Compound; Space group; Method; Volume per atom [Å³/atom]; measured
KLaS2; R-3m; SevenNet-0 (machine-learned potential); 29.4; volume = 28.79 Å³/atom (300 K, diffraction)
scheelite-type lutetium orthovanadate; -; r2SCAN+rVV10; 11.2; LuVO4 (I41/amd): volume = 12.80 Å³/atom (298 K, diffraction)
Ba2NH; P-3m1; r2SCAN-L; 22.8; Ba2NH (R-3m): volume = 23.97 Å³/atom (293 K, diffraction)
CaMgYZn; F-43m; r²SCAN; 25.9; -
Ta6CN5; Amm2; PBEsol; 11.4; -
InSe3; P1; HSE06+D3; 29.7; -
Mg2ZnAl3Sb3Te3; Cm; PBEsol; 30.4; -
MnNi2Zn; I4/mmm; PET-OMat-S (machine-learned potential); 12.0; -
Pd6InBi2; P-62m; MACE-MPA-0 (machine-learned potential); 18.4; -
ordered Mg0.75Hg0.25Te0.75Se0.25; R3m; HSE06; 32.2; -
ordered CsUO3Br0.5Cl0.5; Pm; PBEsol; 23.0; -
CaMnRuP2; F222; PET-OMat-S (machine-learned potential); 15.7; -
ordered Cd0.4Hg0.4Zn0.2Te; I-4m2; HSE06; 34.0; -
Mg3SiO; Imma; PBEsol; 14.7; -
TiNbV; P4/nmm; PBEsol; 15.7; -
ordered Mg0.2Hg0.8Te; R3m; SevenNet-l3i5 (machine-learned potential); 36.6; -